First-principles data

PbGeMo2S6 [Pc] by HSE06 hybrid DFT → calculated E_gap 1.02 eV
orthorhombic YCrSe3 [Pnma, #62] by r2SCAN meta-GGA → maximum local magnetic moment 2.91 μ_B, J_s 0.32 T, energy gain of the FM state over the most stable alternative spin configuration 8 meV per magnetic atom
hexagonal FrTaCl6 [P63mc, #186] by HSEsol → calculated lowest direct bandgap 4.17 eV, calculated electronic band gap E_g with SOC included 4.08 eV, density 3.59 g/cc, decomposition energy (negative if stable) -80 meV atom⁻¹
monoclinic RuP4 [C2/c, #15] by DFT (PBE) → atomic volume 16.1 Å³ per atom; vs measured: RuP4 (P-1): volume = 15.44 Å³/atom (diffraction)
orthorhombic Mg3WN4 [Fmm2, #42] by HSE06 hybrid DFT → magnetic moment 0.00 μ_B/atom
LiNbO3 [C2/m] by r2SCAN meta-GGA → density 2.84 g/cc, decomposition energy (negative if stable) 135 meV atom⁻¹, cohesive energy E_c 5.97 eV atom⁻¹; vs measured: LiNbO3 (R3c): density = 4.64 g/cm³ (298 K)
orthorhombic Bi2O2S [Pnnm, #58] by HSE06 hybrid DFT → calculated E_gap 1.60 eV
CsRbTe [F-43m] by DFT (PBE) → magnetic moment 0.00 μ_B/atom
orthorhombic CsLaCdTe3 [Cmcm, #63] by r2SCAN meta-GGA → smallest principal effective mass of holes 0.31 m_e, largest principal effective mass of holes 2.91 m_e, valence-band DOS effective mass 1.24 m_e, energy separation between the highest and second-highest valence bands at the VBM k-point 0.11 eV, minimum VB1–VB2 splitting over states near the VBM 0.00 eV, abs(E_v↑ − E_v↓) 0.00 eV
orthorhombic Na5AuO3 [Cccm, #66] by HSE06 hybrid DFT → calculated E_gap 1.81 eV
monoclinic Ca2MnCrO6 [P21/c, #14] by r2SCAN+U → atomic volume 10.4 Å³ per atom
LaZrO2N [Pnma] by DFT (PBE) → magnetic moment 0.00 μ_B/atom
monoclinic Bi2Se3 [C2/m, #12] by r2SCAN+D4 → ΔH_f -0.38 eV atom⁻¹; vs measured: Bi2Se3 (R-3m): formation enthalpy = -33.9 kcal/mol (298 K, free-energy function of solid estimated, Knudsen effusion)
orthorhombic BeAl2VO6 [Pna21, #33] by r2SCAN+U (remark: the magnetic order is undecided) → maximum local magnetic moment 0.80 μ_B, J_s 0.00 T
antifluorite K2Te by r2SCAN+rVV10 → density 2.55 g/cc, decomposition energy (negative if stable) -159 meV atom⁻¹, cohesive energy E_c 2.65 eV atom⁻¹; vs measured: density = 2.51 g/cm³ (fluorite, X-ray), cohesive energy = 2.52 eV per atom (heats of formation)
rhombohedral MnMoCl6 [R-3, #148], u: 5.8, double counting: following, kelvin: 600 by PBEsol+DMFT at 600 K with U = 5.8 eV → magnetic-ion character at the poorer band edge in DMFT, set to 0 if gapless or if a wide band determines the gap 0.0 %
tetragonal NaAcO2 [I41/amd, #141] by r2SCAN, of the electrons alone, at long wavelengths → index of refraction 1.869, linear birefringence 0.043
tetragonal MnNi3Be4 [I4/mmm, #139] by r2SCAN+rVV10 → density 6.13 g/cc, decomposition energy (negative if stable) 27 meV atom⁻¹, cohesive energy E_c 4.58 eV atom⁻¹, DOS(E_F) 0.26 per eV per atom
FeAl3O6 [R3] by r2SCAN meta-GGA → maximum local magnetic moment 3.86 μ_B, J_s 0.00 T, energy gain of the FM state over the most stable alternative spin configuration -1 meV per magnetic atom
tetragonal Ni6Cd2CN [P4/mmm, #123] by r2SCAN meta-GGA → elastic shear modulus 70 GPa, Young's modulus E 189 GPa
tetragonal CsRh4Zn2As2 [P4/mmm, #123] by r2SCAN meta-GGA → ΔH_f -0.52 eV atom⁻¹
Sc2Ru5B4 [Pbam] by r2SCAN meta-GGA → calculated E_gap 0.00 eV
tetragonal SrAu2Ge2 [I4/mmm, #139] by r2SCAN meta-GGA → density 9.71 g/cc, decomposition energy (negative if stable) -7 meV atom⁻¹, cohesive energy E_c 3.79 eV atom⁻¹, DOS(E_F) 0.30 per eV per atom; vs measured: density = 9.89 g/cm³ (ThCr2Si2 type, X-ray density, X-ray diffraction)
orthorhombic Li3AlS3 [Cmc21, #36] by r2SCAN+rVV10 → calculated E_gap 4.38 eV